Calculated properties

## HfS₃ (P2₁/m)
PBE0 results
theoretical E_gap: 2.87 eV
experiment: optical gap 1.95 eV (ZrSe3 type, diffuse reflectance spectroscopy)

## MnP-type FeP (Pnma)
GGA-PBEsol results
maximum atom-resolved spin moment: 0.581 μ_B
experiment: ordered moment 0.46 μB (for Fe, 4.2 K, Fe I site)

## Ga2BC2 (I4/mmm)
MACE-MPA-0 (machine-learned potential) results
remark: without LO-TO splitting
ω_max(Γ): 1403 cm⁻¹

## ZnBaOS (Cmcm)
r2SCAN+D3(BJ)-ATM results
theoretical smallest direct gap: 3.022 eV

## ZrPb₂GeO₆ (Amm2), (100) in-plane biaxial strain of -3.6%
GGA-PBE results
atomic volume: 13.6 Å³ per atom

## moissanite-6H (SiC)
GLLB-SC results
theoretical E_gap: 3.37 eV
experiment: band gap 3.0 eV (6H, 300 K)

## LaKSi₄ (Pmmm), (100) in-plane biaxial strain of +3%
r²SCAN results
density of states within about 0.2 eV of the Fermi energy: 0.354 states/eV per atom

## Ga₂In₃P₅ (I4̄m2), +1.2% uniaxial strain parallel to [100]
GGA-PBE results
CBM effective mass: 0.06 m₀

## 4H-ZnS
GGA-PBE results
remark: doubtful: it includes the strain energy of another functional's geometry
total energy with respect to the P3m1 structure: -0.37 meV per atom

## GdAu2Sb2 (P21/m)
PBE+U results
total magnetic moment per atom: 0.00 Bohr magnetons per atom

## Lu₂CH₂ (I4̄m2), using the Y₂CH₂ cell parameters
rev-vdW-DF2 results
directional harmonic mean hole mass ⟨1/mh*⟩⁻¹: 0.531 m₀

## FeMnIn₂O₆ (P6̄m2)
GGA-PBEsol results
atomic volume: 11.7 Å³ per atom

## In4Se3S (P3m1)
LDA results
atomic volume: 27.4 Å³ per atom

## ZrAl₂CaO₆ (P4/mmm)
GGA-PBEsol results
remark: without LO-TO splitting
ω_max(Γ): 826 cm⁻¹

## α-CsSnI3 (Pm-3m)
PET-MAD-S 1.6+D3(BJ) (machine-learned potential) results
Voigt–Reuss–Hill shear modulus: 8.56 GPa
polycrystalline Young's modulus (Hill): 21.85 GPa
elastic tensor component C11: 39.42 GPa
elastic tensor component C12: 4.75 GPa
elastic tensor component C44: 5.11 GPa
Hill-averaged Poisson ratio: 0.277

## WMoO₅ (Cmcm)
GGA-PBEsol results
atomic volume: 17.6 Å³ per atom

## TiSSe (Imm2)
PBE+D3(BJ) results
theoretical density: 4.460 g cm⁻³
avg. NN distance rNN: 2.463 Å
cell length a: 3.382 Å
b-axis lattice constant: 23.99 Å
c-axis length: 5.834 Å
mean bond length between the Ti site and its 6 nearest neighbours: 2.494 Å

## Nb₃Ta₂TiN₆ (P3m1), (0001) in-plane biaxial strain of -1.6%
GGA-PBEsol results
density of states within about 0.4 eV of the Fermi energy: 0.288 states/eV per atom
elastic strain energy: 13.61 meV per atom
direction-averaged in-plane stress σip (positive for tension): -13.09 GPa

## GeS₂ (I4̄2d), +3% uniaxial strain parallel to [110]
GGA-PBE results
average transverse strain: -0.657 %

## B3 AlP, +0.75% uniaxial strain parallel to [001]
GFN1-xTB (tight binding) results
atomic volume: 21.5 Å³ per atom

## InTaSe₂ (P6̄m2)
LDA results
remark: doubtful: it includes the strain energy of another functional's geometry
heat of formation: -0.67 eV/atom

## Bi₂Te₂S (R3̄m), (0001) in-plane biaxial strain of +0.8%
HSE06 results
theoretical E_gap: 0.35 eV
experiment: unstrained Bi2Te2S (R-3m): band gap 0.22 eV (polycrystal, from the Seebeck coefficient against temperature)

## CoSc₃C₄ (Immm)
GGA-PBEsol results
d_max from Co to its first coordination shell: 2.031 Å

## RuTiO₃ (R3̄)
r²SCAN results
theoretical E_gap: 0.44 eV

## CaB6 (Pm-3m)
r²SCAN results
cell length a: 4.140 Å
theoretical density: 2.457 g cm⁻³
avg. NN distance rNN: 1.868 Å
minimum first-shell distance around B: 1.672 Å
d_max from B to its first coordination shell: 1.745 Å
experiment: a = 4.144 Å (CaB6 type), density 2.45 g/cm³

## BaO (P4/nmm)
LDA results
remark: without LO-TO splitting
ω_max(Γ): 315 cm⁻¹
experiment: BaO (Fm-3m): highest zone-centre phonon 146 cm⁻¹ (infrared TO mode)

## TiMoCo (Ima2), +2.4% biaxial strain in the (100) plane, other dimensions held
PET-OMat-S (machine-learned potential) results
elastic strain energy: 21.12 meV per atom
direction-averaged in-plane stress σip (positive for tension): 9.401 GPa

## AlHfCaSrO₆ (F4̄3m), (001) in-plane biaxial strain of -4.5%
GGA-PBE results
theoretical density: 6.117 g cm⁻³
avg. NN distance rNN: 2.026 Å
minimum first-shell distance around O: 1.788 Å
d_max from O to its first coordination shell: 2.094 Å
out-of-plane strain normal to (001): 3.591 %

## rock-salt SrO (Fm3̄m)
TPSS results
directional harmonic mean hole mass ⟨1/mh*⟩⁻¹: 0.855 m₀

## RuTiSr₂O₆ (I4/m)
GGA-PBE results
remark: doubtful
heat of formation: -2.48 eV/atom

## alpha-WSi₂, -0.75% uniaxial strain parallel to [100]
rSCAN results
atomic volume: 13.3 Å³ per atom
experiment: unstrained WSi2 (I4/mmm): volume 13.48 Å³/atom (diffraction)

## cubic perovskite PbCsF₃, (001) in-plane biaxial strain of +0.75%
MACE-MPA-0 (machine-learned potential) results
atomic volume: 23.9 Å³ per atom
experiment: unstrained PbCsF3 (Pm-3m): volume 22.12 Å³/atom (diffraction)